With r²SCAN, we obtain for AgMgVO₄ (R-3, #148) a formation energy of -2.20 eV per atom.
With GGA-PBE, we obtain for K9Cu2As4 (R-3m) a formation energy of -0.35 eV per atom.
With r²SCAN, we obtain for ScPt2Si (P63/mmc) a formation energy of -1.16 eV per atom.
With GGA-PBE, we obtain for potassium tetraselenoantimonate (Cmc2₁, #36) a formation energy of -0.87 eV per atom.
Calculations on SrTc₂O₈ (I4/m, #87) with GGA-PBE yield a formation energy of -1.90 eV per atom.
Calculations on CuCoP₂S₆ (P-31c, #163) with r2SCAN+rVV10 yield a formation energy of -0.32 eV per atom.
Calculations on Ho₃Au₄Sb₄ (I-42m, #121) with r²SCAN yield a formation energy of -0.78 eV per atom.
With r2SCAN+U, we obtain for Mn₇O₆Br₂ (P-4m2, #115) a formation energy of -1.78 eV per atom.
Calculations on Mn₃CrO₄ (P-42m, #111) with r2SCAN+U yield a formation energy of -1.82 eV per atom.
With r2SCAN+U, we obtain for RbCr₂F₆ (P2₁2₁2₁, #19) a formation energy of -2.93 eV per atom.
With GGA-PBE, we obtain for TaRe₂B (Cmcm, #63) a formation energy of -0.41 eV per atom.
Calculations on SmGa₂Al₂ (I4/mmm, #139) with r²SCAN yield a formation energy of -0.49 eV per atom.
Calculations on Mn₂FeTaO₆ (R3, #146) with r²SCAN yield a formation energy of -2.32 eV per atom.
With r²SCAN, we obtain for GdRh₂GeSi (P4/mmm, #123) a formation energy of -1.06 eV per atom.
Calculations on Zr₅N₄Se₄ (P2/m, #10) with r²SCAN yield a formation energy of -1.76 eV per atom.
With r²SCAN, we obtain for VRh₃Ge₂ (Pmc2₁, #26) a formation energy of -0.49 eV per atom.
Calculations on Tl₂Y₂SnS₅ (R3m, #160) with r2SCAN+rVV10 yield a formation energy of -1.47 eV per atom.
Calculations on titanium(IV) oxide (Fd-3m, #227) with r²SCAN yield a formation energy of -3.13 eV per atom. When TiO2 (phase not stated) is measured, the formation enthalpy is -944 kJ/mol (298 K).
Calculations on Ca₃Y₅Ni₄Si₈ (Pm, #6) with r²SCAN yield a formation energy of -0.77 eV per atom.
Calculations on CsKVF7 (Pmmn) with r²SCAN yield a formation energy of -3.04 eV per atom.
With r²SCAN, we obtain for Pa2Co3Si (P63/mmc) a formation energy of -0.49 eV per atom.
With r²SCAN, we obtain for LaMgRh3Si (P-6m2) a formation energy of -0.76 eV per atom.
With GGA-PBE, we obtain for GdS2 (P4/nmm) a formation energy of -1.70 eV per atom.
With r2SCAN+rVV10, we obtain for MnFeRuSi (F-43m, #216) a formation energy of -0.37 eV per atom.
With HSE, we obtain for Fe3O3(BO3) (P63/m) a formation energy of -1.93 eV per atom.
Calculations on ordered Hf₀.₅Ti₀.₅F₃ (R-3, #148) with r2SCAN+rVV10 yield a formation energy of -3.73 eV per atom.
With r²SCAN, we obtain for Fe₂Rh₃ (I4/mmm, #139) a formation energy of -0.18 eV per atom.
With r²SCAN, we obtain for Li₂CdSn (F-43m, #216) a formation energy of -0.36 eV per atom.
Calculations on Co₂₁Ir₂B₆ (Fm-3m, #225) with r²SCAN yield a formation energy of -0.09 eV per atom.
Calculations on AgI₂ (R-3m, #166) with r2SCAN+rVV10 yield a formation energy of -0.15 eV per atom.
With GGA-PBE, we obtain for CoGa₃ (P4₂/mnm, #136) a formation energy of -0.26 eV per atom. Measurements on CoGa3 (P42/mnm) find a formation enthalpy of -117.6 kJ/mol (powder, 298 K, direct synthesis calorimetry).
With r2SCAN+rVV10, we obtain for KMn2Cd2As3 (R3m) a formation energy of -0.41 eV per atom.